First-principles data

Within optB88-vdW, SnS (tin monosulfide) [Imm2] (uniaxial strain ∥ [001]: -2%) is found to have a volume of 25.5 Å³ per atom. In experiments on unstrained SnS (Pnma), the volume is 24.19 Å³/atom (diffraction).
Within MACE-MPA-0 (machine-learned potential), Zn4TaNbO9 [P3c1] is found to have a volume of 11.5 Å³ per atom.
PtNi3S6 [R3] was studied in DFT-r2SCAN, where its volume equals 15.5 Å³ per atom.
Within r2SCAN+rVV10, Mo3Al4 [I4/mmm] is found to have a volume of 15.1 Å³ per atom.
Ir2Ni [P-3m1] (ε_biax = +0.75% in the (11-20) plane) was studied in MACE-MPA-0 (machine-learned potential), where its volume equals 13.6 Å³ per atom.
Within r2SCAN+D3(BJ), CaCuAsF [P4/nmm] (uniaxial strain ∥ [100]: +0.5%) is found to have a volume of 16.0 Å³ per atom.
Within DFT-HSE06, CaAgBi [P6_3mc] (at a pressure of 4 GPa) is found to have a volume of 24.9 Å³ per atom.
La3Y2LuO9 [P3m1] was studied in DFT-PBEsol, where its volume equals 14.5 Å³ per atom.
Within DFT-r2SCAN, ordered Hf0.5Ti0.5Rh3 [P4/mmm] (ε_biax = +1.2% in the (001) plane) is found to have a volume of 14.7 Å³ per atom.
cubic SrNbO3 (at a pressure of 15 GPa) was studied in DFT-PBEsol, where its volume equals 12.1 Å³ per atom. When SrNbO3 (Pnma) at ambient pressure is measured, the volume is 13.07 Å³/atom (diffraction).
Within r2SCAN+D3(BJ), C3HClTe3 [P2_1/c] is found to have a volume of 23.0 Å³ per atom.
Within DFT-r2SCAN, Si4CSn3 [Pmm2] (ε_biax = -2% in the (001) plane) is found to have a volume of 21.4 Å³ per atom.
Within DFT-r2SCAN, MnBeSe2 [I-42d] (remark: not the ground state) is found to have a volume of 21.1 Å³ per atom.
C5H16N2O10P2 [P-1] (at 1 GPa) was studied in r2SCAN+D3(BJ) (remark: doubtful: the cell isn't fully relaxed), where its volume equals 8.1 Å³ per atom. Measurements on C5H16N2O10P2 (P-1) at ambient pressure find a volume of 8.76 Å³/atom (193 K, diffraction).
Within DFT-HSE06, Pt3Rh2Al [Cmmm] is found to have a volume of 14.3 Å³ per atom.
Within vdW-DF2, VWGe4 [C2/m] (-1.6% biaxial strain in the (100) plane) is found to have a volume of 16.5 Å³ per atom.
Cu2ZnGeS2Se2 [Fmm2] was studied in DFT-r2SCAN, where its volume equals 20.1 Å³ per atom.
Hf2VRu [P4/mmm] was studied in rSCAN (remark: not the ground state), where its volume equals 17.5 Å³ per atom.
AuCuZn2 [Pmmn] (ε_biax = -1.6% in the (001) plane) was studied in DFT-r2SCAN, where its volume equals 14.0 Å³ per atom. In experiments on unstrained AuCuZn2 (Fm-3m), the volume is 14.26 Å³/atom (diffraction).
Within rVV10, CO2 (carbon dioxide) [P4_2/mnm] (at a pressure of 1.5 GPa) is found to have a volume of 12.6 Å³ per atom. Experiment gives CO2 (Pa-3) at ambient pressure a volume of 14.82 Å³/atom (150 K, diffraction).
ordered RbSbTe0.5Se1.5 [P1] was studied in DFT-PBEsol, where its volume equals 37.4 Å³ per atom.
Within MACE-MPA-0 (machine-learned potential), PbGe14Si [P3m1] (at a pressure of 2 GPa) is found to have a volume of 23.6 Å³ per atom.
Tl2TaSBr5 [I4mm] was studied in DFT-PBEsol, where its volume equals 29.1 Å³ per atom.
Within DFT-r2SCAN, Sc2RuAu [Fm-3m] is found to have a volume of 17.8 Å³ per atom.